Benchmark for CaZn2Sb2 (P-3m1)

Lattice thermal conductivity at 300 K. Calculations give 3.3 W/(m K) with r2SCAN+rVV10. Experiment gives 2.5 W/(m K) (thermal conductivity, polycrystal, 302 K, less the electrons' part) and 2.37 W/(m K) (thermal conductivity, 295 K, less the electrons' part).

Transverse speed of sound. Calculations give 1.84 km/s with r2SCAN+rVV10. Measurements give 2.09 km/s (on a polycrystal) and 2.094 km/s (polycrystal).

Lattice constant c. Calculations give 7.468 Å with DFT (r2SCAN), 7.475 Å with DFT (PBE), 7.242 Å with DFT (LDA) and 7.341 Å with DFT (PBEsol). Experiment gives 7.464 Å (diffraction) and 7.449 Å (trigonal CaAl2Si2 type, 173 K, single crystal x-ray diffraction).